Crystal; Symmetry; System; Method; Remark; Result; expt.
CrNaSe2; #166; +1.5% uniaxial strain along [1-100]; r²SCAN; -; magnetic moment 0.75 μB/atom; unstrained CrNaSe2 (R-3m): saturation moment per atom 0.75 μB (single crystal, in a saturating field, 2 K, SQUID magnetometry)
wurtzite BeO; #186; +2.4% biaxial strain in the (10-10) plane, other dimensions held; RPBE; -; computed smallest direct gap 7.189 eV; unstrained BeO (wurtzite, P63mc): band gap 10.6 eV
Sn4CuAu3; #10; -0.8% biaxial strain in the (010) plane; PET-MAD-S 1.6 (machine-learned potential); -; volume 21.7 Å³/atom; -
Mo2SSe2Te; #156; +1% biaxial strain in the (0001) plane; LDA; -; computed smallest direct gap 0.634 eV; -
Ti2ScKO6; #38; -; GGA-PBE; -; formation energy -2.90 eV/atom; -
Mo; Im-3m; -; SevenNet-l3i5 (machine-learned potential); -; bulk modulus 272 GPa; bulk modulus 272.5 GPa (bcc)
bridgmanite (MgSiO3); Pnma; -; GGA-PBE; -; volume 8.4 Å³/atom; volume 8.13 Å³/atom (diffraction)
HfZr4O10; R-3m; -; GGA-PBE; -; electron effective mass 0.90 m_e; -
Cd2SeTe; #160; -; GGA-PBEsol; -; volume 31.2 Å³/atom; -
NiW; #123; +1.6% biaxial strain in the (001) plane; LDA; doubtful; energy relative to the unstrained cell 9.892 meV/atom; -
Pb2SrF6; I4/mmm; -; r²SCAN+rVV10; -; hole mass (harmonic mean over directions) 1.723 m_e; -
Co2HfSi2; I4/mmm; -4.5% biaxial strain in the (001) plane, other dimensions held; rSCAN; -; density of states within about 0.2 eV of the Fermi level 0.375 states/eV per atom; -
FePO4-II; -; no spin; r²SCAN; -; volume 9.6 Å³/atom; FePO4 (P3121): volume 13.62 Å³/atom (173 K, diffraction)
TiSiO4; #51; -; LDA; -; volume 20.1 Å³/atom; -
SMoO6; #90; -; LDA; -; "density 3.760 g/cm³; mean distance to the nearest neighbour 1.675 Å; lattice constant a 4.684 Å; lattice constant c 9.017 Å; mean distance from the S site to its 5 nearest neighbours 1.688 Å"; -
ZrS2; #29; -; GGA-PBEsol; -; "density 4.422 g/cm³; mean distance to the nearest neighbour 2.515 Å; lattice constant a 6.377 Å; lattice constant b 6.014 Å; lattice constant c 6.084 Å; mean distance from the S site to its first shell of neighbours 2.605 Å"; ZrS2 (hexagonal, P-3m1): density 3.87 g/cm³
ZnNa6Sb2; #12; -; LDA; -; volume 26.0 Å³/atom; -
SbGaAs2; #160; -; SevenNet-0+D3(BJ) (machine-learned potential); -; lowest optical phonon at the zone centre (negative if imaginary) 25.61 cm⁻¹; -
TiZr5N6; P-6m2; -; GGA-PBEsol; -; formation energy -1.88 eV/atom; -
Ta2O5; #25; -3.6% uniaxial strain along [010]; PET-OMat-S (machine-learned potential); -; "energy relative to the unstrained cell 11.62 meV/atom; uniaxial stress, positive in tension -8.401 GPa"; -
B2 PtTi; Pm-3m; -; GGA-PBE; -; formation energy -0.78 eV/atom; -
A15 Nb3Ge; Pm-3n; -; SCAN; -; density of states within about 0.2 eV of the Fermi level 1.322 states/eV per atom; -
InTaPCl; -; 2D form, -1.5% biaxial strain in its plane; GGA-PBE; -; lowest optical phonon at the zone centre (negative if imaginary) 16.79 cm⁻¹; -
MoWS4; #187; +1% biaxial strain in the (0001) plane; PBE+D3(BJ); -; "lowest optical phonon at the zone centre (negative if imaginary) 33.56 cm⁻¹; mean electronic relative permittivity 12.30"; -